## AlGaHgO4 (R3m), [11-20]–[0001] shear strain: +4.5%
DFT-PBEsol results
remark: doubtful: the cells may differ in a second way, such as a distortion that only some of them made, so their differences needn't come from the stated change
mean nearest-neighbour (NN) spacing: 1.954 Å
minimum first-shell coordination distance d_min of Al: 1.968 Å
maximum distance from Al to its first-shell neighbors: 2.093 Å

## D03 Fe3Ga, at the lattice parameters of Fe3Si
DFT-r2SCAN results
density of electronic states g(E) within roughly 0.2 eV on either side of the Fermi level: 0.896 states/eV per atom
⟨v_F⟩: 3.069 10⁵ m/s
spin polarisation near the Fermi level: -60.61 %
maximum spin magnetic moment on a single atom: 2.479 Bohr magnetons
experimental value: unstrained Fe3Ga (Fm-3m): ordered moment = 1.5 μB (for Fe, 298 K, site A)

## hexagonal Mg2Ni (P6222), biaxial ε_∥ = +2.4%, (11-20) plane
DFT-PBE results
out-of-plane strain ε_⊥ for the (11-20) orientation: -1.623 %

## Mg3Hf2O7 (Cmc21), +4.5% biaxial strain in the (001) plane
LAK results
CBM effective mass: 0.44 m₀

## AlNiTi (Amm2), under uniaxial strain of +3% in the [010] direction
DFT (LDA) results
density of electronic states g(E) within roughly 0.4 eV on either side of the Fermi level: 1.015 states/eV per atom
spin polarisation near the Fermi level: 4.97 %
maximum spin magnetic moment on a single atom: 0.352 Bohr magnetons
elastic strain energy: 8.600 meV/atom
uniaxial tensile stress (negative in compression): 6.870 GPa

## Ba2O9PbZr3 (P4/mmm)
DFT (LDA) results
calculated direct band gap: 3.252 eV

## ordered Mg0.5Zn0.5O (Pmn21), +1% biaxial strain parallel to (001), zero out-of-plane strain
DFT-PBEsol results
softest optical mode frequency at q = 0 (negative if unstable): 77.69 cm⁻¹
⟨ε_∞⟩: 3.715
zero-frequency electronic refractive index (directional average): 1.927

## zinc-blende AlP
optB86b-vdW results
bulk modulus B: 85 GPa
experimental value: bulk modulus = 95 GPa

## NiRu (R-3m), at the lattice parameters of NiFe
DFT-PBEsol results
net spin moment: 0.00 μB per atom

## Ge2HfSi2Ti (F222), under uniaxial strain of -1% in the [100] direction
DFT-PBEsol results
density of electronic states g(E) within roughly 0.2 eV on either side of the Fermi level: 0.349 states/eV per atom
uniaxial tensile stress (negative in compression): -2.535 GPa

## AlInN4Y2 (P3m1)
PBE+D2 results
remark: doubtful
⟨ε_∞⟩: 6.784

## AlN, +2.4% biaxial strain parallel to (11-20), zero out-of-plane strain
MEAM (force field) results
remark: without LO-TO splitting
ω_max(Γ): 733 cm⁻¹
experimental value: AlN (F-43m): highest zone-centre phonon = 646 cm⁻¹ (film, infrared spectroscopic ellipsometry)

## fluorite-type CoSi2 (Fm-3m)
DFT-r2SCAN results
unit-cell edge length a: 5.314 Å
calculated density: 5.096 g/cm³
mean nearest-neighbour (NN) spacing: 2.301 Å
minimum first-shell coordination distance d_min of Si: 2.301 Å
maximum distance from Si to its first-shell neighbors: 2.301 Å
experimental value: a = 5.364 Å (cubic), density = 4.954 g/cm³ (cubic)

## YInN2 (P4/mmm)
DFT-r2SCAN results
volume: 13.8 Å3/atom

## Ti2CN (P3m1), +1.2% uniaxial strain along [0001]
DFT (LDA) results
density of electronic states g(E) within roughly 0.4 eV on either side of the Fermi level: 0.316 states/eV per atom

## SeSnTe (P3m1), at a pressure of 2 GPa
PBE+D3(BJ) results
DOS at the Fermi level: 0.493 states/eV per atom
⟨v_F⟩: 7.685 10⁵ m/s

## ordered PbS0.5Se0.5, two-dimensional crystal
AM05 results
remark: doubtful
ionization potential: 4.43 eV

## HfO8TiZr2 (Cm)
DFT-PBEsol results
m_h* (harmonic average over directions): 3.192 m₀

## CdZnO2 (P3m1)
SevenNet-0 (machine-learned potential) results
remark: without LO-TO splitting
ω_max(Γ): 505 cm⁻¹

## Te (C2/m), at a pressure of 2 GPa
MS2 results
density of electronic states g(E) within roughly 0.4 eV on either side of the Fermi level: 0.534 states/eV per atom

## Bi2O2Se (I4/mmm)
MACE-MPA-0 (machine-learned potential) results
volume: 19.1 Å3/atom
experimental value: volume = 18.49 Å³/atom (diffraction)

## Heusler Fe2SiV
DFT-PBEsol results
bulk modulus B: 270 GPa

## InN4ScY2 (P2/m), biaxial ε_∥ = -1%, (010) plane
DFT-PBEsol results
remark: without LO-TO splitting
ω_max(Γ): 582 cm⁻¹

## O6Pb2TiZr (Imm2)
DFT-PBE results
maximum distance from Zr to its first-shell neighbors: 2.267 Å

## ReS3TeZr (P3m1), +2.4% biaxial strain parallel to (0001), zero out-of-plane strain
DFT-PBE results
density of electronic states g(E) within roughly 0.2 eV on either side of the Fermi level: 0.693 states/eV per atom

## Al4IrNiRu2 (Pmm2)
DFT-PBE results
density of electronic states g(E) within roughly 0.2 eV on either side of the Fermi level: 0.213 states/eV per atom

## stishovite (O2Si) (P42/mnm)
DFT (LDA) results
remark: doubtful: it includes the strain energy of another functional's geometry
E_f: -3.06 eV/atom
experimental value: formation enthalpy = -874.4 kJ/mol (stishovite, 298 K)

## fcc Co
DFT-PBEsol results
unit-cell edge length a: 3.463 Å
calculated density: 9.426 g/cm³
mean nearest-neighbour (NN) spacing: 2.449 Å
experimental value: a = 3.544 Å (fcc, high-temperature phase), density = 8.8 g/cm³ (fcc, 298 K)

## K4P2Zn (R-3m)
DFT-PBEsol results
E_f: -0.38 eV/atom

## half-Heusler BiDyPt, biaxial ε_∥ = -0.75%, (001) plane
PET-OMat-S (machine-learned potential) results
volume: 25.3 Å3/atom

## LaFePS (P4/nmm)
DFT-PBE results
density of electronic states g(E) within roughly 0.2 eV on either side of the Fermi level: 0.547 states/eV per atom

## Pt5CoAl6 (Cmmm)
DFT-PBE results
volume: 14.4 Å3/atom